First-principles data

r2SCAN run on Li8SiGeO8 [No. 38] finished: calculated band gap = 5.1 eV
vdW-DF-cx run on Hf3Zn [No. 25] finished: volume = 20 Å³/atom
MACE-MPA-0 (machine-learned potential) run on Ni3Hg2Ga [No. 123] (remark: without LO-TO splitting) finished: highest zone-center phonon = 184 cm-1
PET-OMat-S (machine-learned potential) run on Tl2Cu2SnS4 [No. 72], biaxial ε∥ = +1.2%, (100) plane finished: energy relative to the unstrained cell = 0.618 meV/atom, mean in-plane stress, positive in tension = 0.345 GPa
HSE03 run on SnPb2Si3Ge6 [P31m], -0.8% biaxial strain in the (0001) plane finished: calculated band gap = 0.0 eV
SevenNet-0 (machine-learned potential) run on MgSnO3 [I4/mcm] finished: volume = 12 Å³/atom
GLLB-SC run on VReS4, sheet, -1% biaxial strain in its plane finished: hole mass (harmonic mean over directions) = 2.576 m_e
HSE06 run on Sn3MgO4, 2D sheet, -0.75% in-plane biaxial strain finished: calculated band gap = 3.5 eV
HSE06@PBE run on BaCaHf2O6 [No. 123], at the lattice parameters of BaSrHf2O6 finished: calculated band gap = 5.4 eV
PBEsol run on TaGe [F-43m] finished: volume = 24 Å³/atom
r2SCAN run on MnCo [No. 123] finished: magnetic moment = 1.3 μB/atom
vdW-DF-C09 run on Sr2TiSnO6 [No. 225], external pressure of 1.5 GPa finished: calculated band gap = 3.2 eV
PBEsol run on MgZnSe2 [No. 160], ε_[0001] = +1.5%, uniaxial finished: mean transverse strain = -0.409 %
PBEsol run on Cd4HgS5 [P3m1] finished: volume = 25 Å³/atom
PBE run on Hf4WC5 [No. 166], ε_[0001] = +1.6%, uniaxial finished: volume = 12 Å³/atom
r2SCAN run on Ni2Ge (dinickel germanide) [No. 194], external pressure of 4.5 GPa finished: change in volume = -2.156 %
PET-OMat-S (machine-learned potential) run on HgCdSSe [No. 160] finished: volume = 28 Å³/atom
MACE-MPA-0 (machine-learned potential) run on YScTa2O8 [No. 3], ε_[010] = -0.8%, uniaxial finished: energy relative to the unstrained cell = 0.291 meV/atom, uniaxial stress, positive in tension = -0.920 GPa
PBE run on B1 titanium monoxide finished: volume = 10 Å³/atom [lab value: volume = 9.11 Å³/atom (diffraction)]
r2SCAN run on Cs2AuMnCl6 [No. 164] finished: magnetic moment = 0.4 μB/atom
PBE+D3(BJ) run on CdO [P42/mnm] finished: volume = 17 Å³/atom [lab value: CdO (Fm-3m): volume = 12.95 Å³/atom (diffraction)]
r2SCAN run on Sn3MoSe6Te2 [Pm] finished: density of states within about 0.4 eV of the Fermi level = 0.392 states/eV per atom
revPBE run on Co3PdSiGe [No. 6] finished: density of states within about 0.4 eV of the Fermi level = 0.843 states/eV per atom, spin polarisation near the Fermi level = -39.97 %, largest spin moment on one atom = 0.923 μB
PBE run on GaAlO3 [R-3], -2% uniaxial strain along [11-20] finished: volume = 9 Å³/atom